Computed values

LaRbBr4 (R-3m, #166)
functional: HSEsol
average volume per atom: 36 Å³/atom

alpha-SnSe (Pnma)
functional: optB86b-vdW
average volume per atom: 27 Å³/atom
experiment: SnSe (Fm-3m): volume = 27.27 Å³/atom (diffraction)

PaCAs (P4/nmm)
functional: r²SCAN
average volume per atom: 17 Å³/atom

Sn4IrCs (I4/mcm, #140)
functional: r²SCAN
average volume per atom: 32 Å³/atom

Zn3BaP3 (Pm-3n, #223)
functional: r²SCAN
average volume per atom: 21 Å³/atom

Ru2Ni2EuB4 (P4_2mc, #105)
functional: PBE
average volume per atom: 11 Å³/atom

Ir2ZnTe2Se2 (I4_1md, #109)
functional: r²SCAN
average volume per atom: 23 Å³/atom

Co4KO8 (P2_1/c, #14)
functional: r²SCAN
average volume per atom: 10 Å³/atom